Calculated properties

Fe2AuCo2NiGa2 [P-4m2] / DFT (PBEsol) / volume per atom 12.2 Å3/atom
LaCuSTe [R-3m] / PET-OMat-S (machine-learned potential) / volume per atom 26.0 Å3/atom [measured: LaCuSTe (P21/c): volume = 23.46 Å³/atom (153 K, diffraction)]
Ba2Fe2OSe2Cl2 [I4/mmm] / CHGNet 0.3.0 (machine-learned potential) / volume per atom 22.9 Å3/atom
FeGaAl [I4mm], under 8 GPa pressure / WC / volume per atom 12.2 Å3/atom